LDA run on YVOSe₂ (space group C2/m), at p = 5 GPa finished: calculated bandgap energy = 0.00 eV
PBEsol+DMFT run on Sc3NiCu2 (space group Cmmm) finished: largest persistent d-electron local moment in the paramagnet = 0.052 μ_B, largest unscreened (instantaneous) d-shell local moment = 1.017 μ_B, quasi-particle mass in units of the bare band mass = 1.053
r2SCAN0 run on ordered AlP₀.₅Sb₀.₅ (space group Pmc2₁) finished: calculated bandgap energy = 2.34 eV
HSE06 run on Ti₄CuAl₃ (space group P3m1) finished: volume per atom = 16.2 Å³ per atom
rev-vdW-DF2 run on ScAu2Sb (space group I4/mmm) (remark: doubtful: it includes the strain energy of another functional's geometry) finished: formation energy from the elements = -0.51 eV atom⁻¹
vdW-DF-cx run on ZnTl₂ (space group I4/mcm) (remark: without LO-TO splitting) finished: ω_max(Γ) = 200 cm⁻¹
PET-OMat-S (machine-learned potential) run on BaSn₂O₃ (space group C2/c) finished: lowest optical phonon frequency at Γ (imaginary shown as negative) = 27.02 cm⁻¹
MS2 run on K₃SbSe₃ (space group R3m) finished: volume per atom = 33.6 Å³ per atom [observed: K3SbSe3 (P213): volume = 33.51 Å³/atom (diffraction)]